BaAu3Ga2 intermetallic (Pnma); r2SCAN meta-GGA; formation energy -0.59 eV per atom
Ba4InSbO8 (Cmmm); r2SCAN meta-GGA; formation energy -2.56 eV per atom
Mg2HgSe3 (magnesium mercury selenide) (Cmc2_1); r2SCAN+rVV10; formation energy -1.04 eV per atom
zinc-blende SrO (F-43m); r2SCAN+U; formation energy -2.84 eV per atom; vs experiment: SrO (Fm-3m): formation enthalpy -592 kJ/mol (298 K)
SnZnCuAgSe4 (I-4); r2SCAN+rVV10; formation energy -0.43 eV per atom
chalcopyrite copper aluminum disulfide; r2SCANh; formation energy -1.02 eV per atom
Cu4Sn7S16 (copper tin sulfide) (R3m); r2SCAN+rVV10; formation energy -0.48 eV per atom
Zr2Co17 intermetallic (P6_3/mmc); r2SCAN meta-GGA; formation energy -0.07 eV per atom
1T-HfTe2 (P-3m1); r2SCAN+D4; formation energy -0.99 eV per atom
LiBaMg11 intermetallic (C2/m); r2SCAN+rVV10; formation energy -0.04 eV per atom
ScCrGe2 (Pbam); r2SCAN meta-GGA; formation energy -0.51 eV per atom
Mg3AuAl3Ge2 (magnesium gold aluminum germanide) (P-62m); r2SCAN meta-GGA; formation energy -0.31 eV per atom
ZrMoSi (zirconium molybdenum silicide) (Pnma); DFT-LDA; formation energy -0.77 eV per atom
YAsTe (Pnma); r2SCAN+rVV10; formation energy -1.39 eV per atom
Ca2CdBi2 intermetallic (Cmc2_1); r2SCAN+rVV10; formation energy -0.81 eV per atom
Mn2Ga3 intermetallic (P4/m); r2SCAN meta-GGA; formation energy -0.18 eV per atom
Pu2Si3 (plutonium silicide) (Cmcm); r2SCAN meta-GGA; formation energy -0.64 eV per atom
La3CuO6 (lanthanum copper oxide) (P2/m); r2SCAN+U; formation energy -3.03 eV per atom
Ho2Ru3Ga9 intermetallic (Cmcm); r2SCAN meta-GGA; formation energy -0.58 eV per atom
Mn6Cu4Sr8O15S4 (C2/m); r2SCAN+rVV10; formation energy -2.27 eV per atom
In2TeSe4 (I4/m); r2SCAN+rVV10; formation energy -0.49 eV per atom
CoAu2O5 (cobalt gold oxide) (C2); r2SCAN meta-GGA; formation energy -0.32 eV per atom
Cs3AcF6 (cesium actinium fluoride) (P2_1/c); r2SCAN meta-GGA; formation energy -3.52 eV per atom
stannite Cu2CdSiTe4 (I-42m); r2SCAN meta-GGA; formation energy -0.23 eV per atom
MgPd5Se (magnesium palladium selenide) (P4/mmm); r2SCAN meta-GGA; formation energy -0.43 eV per atom
CrTiBr6 (P-31c); r2SCAN+U+rVV10; formation energy -1.21 eV per atom
Cs8Mg4CrO4(SeO4)7·24H2O (P1); r2SCAN meta-GGA; formation energy -1.32 eV per atom
tsumoite (bismuth monotelluride); r2SCAN+D4; formation energy -0.23 eV per atom; vs experiment: formation enthalpy -34 kJ/mol, or -0.1762 eV/atom (298 K, EMF of concentration cells)
SrAu5 (P6/mmm); r2SCAN+rVV10; formation energy -0.46 eV per atom
ScNi5 intermetallic (P6/mmm); r2SCAN meta-GGA; formation energy -0.26 eV per atom
ErInTe2 (erbium indium telluride) (R-3m); r2SCAN meta-GGA; formation energy -1.13 eV per atom
rock-salt zirconium nitride (Fm-3m), ISPIN = 1; r2SCAN+rVV10; formation energy -2.02 eV per atom; vs experiment: ZrN (Fm-3m): formation enthalpy -365.3 kJ/mol (298.15 K)